Calculated properties

[GGA-PBEsol] Sn2SSe in R-3m, -1.5% biaxial strain in the (11-20) plane: lattice parameter c = 19.93 Å, mass density = 5.893 g/cm^3, mean nearest-neighbour distance = 2.858 Å, distance from sulfur to the closest atom in its first coordination shell = 2.835 Å, longest S–neighbour distance in the first coordination sphere = 2.881 Å, strain along the (112̄0) plane normal = 1.252 %
[GGA-PBEsol] PtPd₂NiSi₄ in Pm, +2% biaxial strain in the (010) plane, other dimensions held: N(E) within ~0.2 eV of EF = 0.292 states/eV per atom, strain-induced change in total energy = 13.14 meV atom⁻¹, avg. in-plane stress (+ = tension) = 7.189 GPa
[rev-vdW-DF2] CuGaCl₄ in C2/m: V/N = 21.3 Å³/atom; vs lab value: CuGaCl4 (P-42c): volume 24.90 Å³/atom (288 K, diffraction)
[MACE-MPA-0+D3(BJ) (machine-learned potential)] InAlO₃ in R32 (remark: without LO-TO splitting): ω_max(Γ) = 672 cm-1
[optB88-vdW] Pt₃Zn₅ in Pmm2, +0.75% biaxial strain in the (001) plane: N(E) within ~0.2 eV of EF = 0.333 states/eV per atom
[GGA-PBE] K3Bi in Fm-3m, at 2 GPa: CBM effective mass = 0.08 m0
[vdW-DF-cx] La2FeAlO6 in R-3, +3% biaxial strain in the (0001) plane, other dimensions held: net magnetic moment μ = 0.50 μ_B/atom
[GGA-PBE] ordered Cd₀.₅Zn₀.₅Te in P4̄m2, +1.6% uniaxial strain along [001], other dimensions held: lowest Γ-point phonon frequency excluding acoustic modes (imaginary reported as negative) = 47.35 cm-1